Crystal, Symmetry, Case, Method, Remark, Highest phonon wavenumber at q = 0 (without LO–TO splitting) [cm⁻¹], measured
spinel Ge3N4, -, uniaxial strain ε = -1% along [001], HSE06, without LO-TO splitting, 882, "unstrained Ge3N4 (Fd-3m): highest zone-centre phonon = 856 cm⁻¹ (powder, Raman spectroscopy)"
In3AlN4, "Amm2, #38", -, r2SCAN, without LO-TO splitting, 640, -
N2SeS2O2, "C2/c, #15", P = 1 GPa, HSE06+D3(BJ), without LO-TO splitting, 1273, -
Ti2CuAl, "Pmmm, #47", -, PBEsol, without LO-TO splitting, 344, -